* Zr2CSn MAX phase (P63/mmc), -0.75% biaxial strain in the (0001) plane: PET-OMat-S (machine-learned potential) V/N 18.0 Å³/atom
* tetragonal Ba2 Cl1 F2 I1 (P4mm): DFT (PBEsol) (remark: without LO-TO splitting) top zone-centre optical mode 274 cm^-1
* InAlN2 (P3m1), +1.5% biaxial strain in the (0001) plane, other dimensions held: SevenNet-0 (machine-learned potential) E(ε) − E(0) 6.897 meV/atom, average of the two in-plane principal stresses (tension taken as positive) 5.357 GPa
* rhombohedral Co1 Ni3 (R-3m): r2SCAN meta-GGA density of electronic states g(E) within roughly 0.2 eV on either side of the Fermi level 1.046 states/eV per atom, mean Fermi speed 3.492 10⁵ m/s, spin polarization near EF -73.74 %, maximum site-projected spin moment 1.893 Bohr magnetons; vs experiment: Co1 Ni3 (alloy, Fm-3m): ordered moment = 1.9 μB (for Co, neutron diffuse scattering)
* trigonal F6 Li1 Rb2 Rh1 (P-3m1): DFT (PBEsol) (remark: doubtful) reciprocal of the direction-averaged inverse hole effective mass 8.001 m₀
* tetragonal Hf1 N2 S1 Se1 (I-4m2): PET-MAD-S 1.6 (machine-learned potential) formation energy per atom -0.20 eV per atom
* V2AlC MAX phase, +2% biaxial (0001) strain at constant perpendicular cell length: SCAN computed electronic band gap 0.00 eV; vs experiment: unstrained V2AlC (MAX phase, P63/mmc): band gap = 0 eV (a metal, no gap)
* hexagonal Ag2 La1 (P6/mmm): PET-OMat-S (machine-learned potential) (remark: without LO-TO splitting) top zone-centre optical mode 141 cm^-1
* trigonal Bi1 Ge2 Sb1 Te5 (P3m1): DFT-LDA formation energy per atom -0.11 eV per atom
* ScGaN2 (P4/mmm): revPBE (remark: doubtful: it includes the strain energy of another functional's geometry) total-energy difference E − E(ordered R-3m) 43.57 meV/atom
* CoCuSi2 (Pmn21): DFT (PBE) V/N 12.6 Å³/atom
* cubic Co1 Hf1 Si1 (F-43m), -0.75% (110) biaxial strain: DFT-LDA total magnetic moment per atom 0.16 μ_B/atom
* zinc-blende ZnS, -0.5% [110] uniaxial strain: Stillinger-Weber (force field) E(ε) − E(0) 0.098 meV/atom, uniaxial stress σ (positive in tension) -0.323 GPa
* matlockite-type BiOCl: DFT-LDA C33 79.09 GPa, C44 27.27 GPa, ν_VRH 0.296
* rocksaline MgMoN2: r2SCAN meta-GGA computed smallest direct gap 2.102 eV
* Cu3Au-type Pt3Sn, at 2.5 gigapascals: MACE-MPA-0 (machine-learned potential) wavenumber of the lowest-lying optical phonon at the Brillouin zone centre (negative if imaginary) 85.35 cm^-1
* PbSiAs2 (R3m): DFT (PBEsol) density of electronic states g(E) within roughly 0.2 eV on either side of the Fermi level 0.474 states/eV per atom
* Ni (Fm-3m): LDA (VWN) total magnetic moment per atom 0.63 μ_B/atom; vs experiment: saturation moment per atom = 0.62 μB (fcc)
* trigonal Mo4 Se1 Te7 (P3m1), +1% strain along [1-100], no Poisson relaxation: DFT-LDA E(ε) − E(0) 1.052 meV/atom, uniaxial stress σ (positive in tension) 1.386 GPa
* wurtzite InSb, +2% biaxial (0001) strain at constant perpendicular cell length: r2SCAN meta-GGA wavenumber of the lowest-lying optical phonon at the Brillouin zone centre (negative if imaginary) 32.94 cm^-1
* trigonal Ge1 Si3 (P3m1), at 1 gigapascals: revPBE reciprocal of the direction-averaged inverse hole effective mass 0.197 m₀
* rhombohedral Bi1 Sb1 Se2 Te1 (R3m): DFT-LDA C33 60.76 GPa, C44 39.62 GPa
* rhombohedral Al1 Ga1 Mg1 O4 (R3m), +2.4% (11-20) biaxial strain: DFT (PBEsol) relative change in the (11-20) interplanar spacing -2.341 %
* La2S2Te (I4/mmm), at 2 GPa: DFT (PBEsol) unit cell dimension a 4.472 Å, cell length c 13.84 Å, D_calc 5.633 g/cc, mean nearest-neighbour distance 2.920 Å, shortest S–neighbor distance in the first coordination shell 2.729 Å, maximum first-shell bond length around sulfur 2.729 Å